Calculated properties

When Cd₂Hg₃ZnS₆ (space group Cm) (under an applied pressure of 4 GPa) is calculated with hybrid DFT (HSE06), the volume is 23 Å³ per atom. We ran DFT (PBEsol) on HfTi3CN2 (space group P1) (-1.6% uniaxial strain along [100]) and found that its volume is 11 Å³ per atom. When C4H8I4Sn (space group P-421c) (+0.5% biaxial strain in the (110) plane) is calculated with MACE-MPA-0+D3(BJ) (machine-learned potential) (remark: doubtful: it relaxed to a cell whose proportions differ from the given one's by over 8%), the volume is 18 Å³ per atom. Experimentally, unstrained C4H8I4Sn (P-421c) has a volume of 19.25 Å³/atom (298 K, diffraction). When ordered In₀.₇₅Al₀.₂₅As (space group Cm) (P1-ordered, unlike-pair fraction 46%) is calculated with DFT (r2SCAN), the volume is 27 Å³ per atom. We ran BEEF-vdW on PdCu6Al7 (space group P2/m) and found that its volume is 14 Å³ per atom. We ran SevenNet-l3i5+D3(BJ) (machine-learned potential) on TiP₂O₆F₂ (space group P-3) and found that its volume is 13 Å³ per atom. We ran r²SCAN+rVV10 on MgPb₅O₆ (space group P4mm) (under an applied pressure of 3 GPa) and found that its volume is 17 Å³ per atom. We ran PET-MAD-S 1.6 (machine-learned potential) on TaNbAsP (space group Cm) and found that its volume is 17 Å³ per atom. We ran DFT (LDA) on FeSi₂ (iron disilicide) (space group C2/m) and found that its volume is 12 Å³ per atom. In the lab, FeSi2 (P4/mmm) shows a volume of 12.88 Å³/atom (diffraction). When Sr3Sb2P (space group P-62m) is calculated with hybrid DFT (HSE06), the volume is 34 Å³ per atom. When alpha-magnesium sesquicarbide (under an applied pressure of 12 GPa) is calculated with AM05, the volume is 11 Å³ per atom. When ordered Sn₀.₅Ge₀.₅C₂ (space group P-3m1) is calculated with MS1, the volume is 11 Å³ per atom. We ran DFT (PBEsol) on Nb₅W₂ (space group R-3m) and found that its volume is 17 Å³ per atom. We ran hybrid DFT (HSE06) on Mg8Pt4Pd2ZnIn (space group P2/m) and found that its volume is 16 Å³ per atom. We ran DFT (PBEsol) on Ba₂AgAu₄Sb₃ (space group P-4m2) and found that its volume is 25 Å³ per atom. We ran r²SCAN+SOC on WN (tungsten mononitride) (space group I4₁md) and found that its volume is 10 Å³ per atom. Measurements on WN (P-6m2) find a volume of 10.23 Å³/atom (diffraction). When Ge6SSe3Te2 (space group P3m1) (+2% biaxial strain in the (0001) plane) is calculated with DFT (PBEsol), the volume is 23 Å³ per atom. When Ga₆AlP₆As (space group R3m) is calculated with SevenNet-0+D3(BJ) (machine-learned potential), the volume is 20 Å³ per atom. We ran PET-OMAD-S (machine-learned potential) on Al₄BP₅ (space group R3m) and found that its volume is 19 Å³ per atom. We ran PET-OMAD-S (machine-learned potential) on Ti₂S₃ (titanium(III) sulfide) (space group R-3) (+3% [11-20] uniaxial strain) and found that its volume is 17 Å³ per atom. When Ti₄Ag₃AuHg₈ (space group I4/mmm) is calculated with MACE-MPA-0 (machine-learned potential), the volume is 20 Å³ per atom. When KO (potassium peroxide) (space group Cmce) is calculated with DFT (r2SCAN), the volume is 19 Å³ per atom. When KO (Cmce) is measured, the volume is 19.10 Å³/atom (diffraction). We ran MACE-MPA-0 (machine-learned potential) on Y4Ir3Au (space group P4/mmm) (+2% uniaxial strain along [100]) and found that its volume is 21 Å³ per atom. We ran r²SCAN+rVV10 on MgZrFeGe₂ (space group C2/m) and found that its volume is 16 Å³ per atom. We ran rev-vdW-DF2 on S (sulfur) (space group Cmcm) and found that its volume is 24 Å³ per atom. Experimentally, S (Fddd) has a volume of 25.78 Å³/atom (diffraction). When Hf₆Co₄Cu₅Au (space group Amm2) (-1.6% [001] uniaxial strain) is calculated with DFT (r2SCAN), the volume is 15 Å³ per atom. We ran hybrid DFT (HSE06) on Ag₂SnSTe₂ (space group P3m1) and found that its volume is 24 Å³ per atom. When Ag₄CuNiSn₂ (space group Pm) (+1% [100] uniaxial strain) is calculated with BLYP (remark: doubtful: it relaxed to a cell whose proportions differ from the given one's by over 8%), the volume is 19 Å³ per atom. We ran DFT (r2SCAN) on LaCuCoP₂ (space group I-4m2) (remark: doubtful: it relaxed to a cell whose proportions differ from the given one's by over 8%) and found that its volume is 16 Å³ per atom. We ran SevenNet-0 (machine-learned potential) on AlB₄NSb₄ (space group R3m) (under an applied pressure of 5 GPa) (remark: doubtful: it relaxed to a cell whose proportions differ from the given one's by over 8%) and found that its volume is 17 Å³ per atom. We ran PET-OMat-S (machine-learned potential) on Mn₂Co₂PtNi₃ (space group C2/m) (remark: not the ground state) and found that its volume is 12 Å³ per atom. When NaAgC2 (space group P42/mmc) is calculated with DFT (PBEsol), the volume is 21 Å³ per atom.